rhombohedral Y5FeRh4H30 (space group No. 166)
functional: GGA-PBEsol
atomic volume: 7.7 Å³ per atom

orthorhombic Ag2MgHfO4 (space group No. 58)
functional: HSE
calculated minimum direct band gap: 3.27 eV
calculated electronic band gap Eg with SOC included: 3.22 eV

tetragonal ZnMnO2 (space group No. 122)
functional: r²SCAN
formation energy: -1.75 eV atom⁻¹

monoclinic BaB3C2N (space group No. 5)
functional: the RPA on formation and cohesion (on r2SCAN's orbitals)
RPA atomization energy per atom: 5.99 eV atom⁻¹
formation energy E_f at the RPA level: -0.63 eV atom⁻¹

orthorhombic BaTiS3 (space group No. 62)
functional: QSGW with the vertex
Eg (QSGW with vertex corrections): 1.14 eV
minimum direct band gap from QSGW with vertex corrections: 1.14 eV
experiment: BaTiS3 (hexagonal room-temperature phase, P63cm): band gap = 0.3 eV (300 K, scanning tunnelling spectroscopy); BaTiS3 (hexagonal, P63cm): band gap = 0.3 eV (approximate value)

monoclinic Nb5Fe3 (space group No. 12)
functional: r²SCAN
largest local moment: 2.43 Bohr magnetons
saturation magnetization: 0.00 T
abs((N_↑ − N_↓)/(N_↑ + N_↓)) at EF: 0.00 %
energy of the lowest non-ferromagnetic order relative to the ferromagnetic state: -14 meV per magnetic atom

monoclinic MoSi2O7 (space group No. 4)
functional: r2SCAN+rVV10
formation energy: -2.64 eV atom⁻¹

tetragonal BiGaO3 (space group No. 87)
functional: optB86b-vdW
formation energy: -1.63 eV atom⁻¹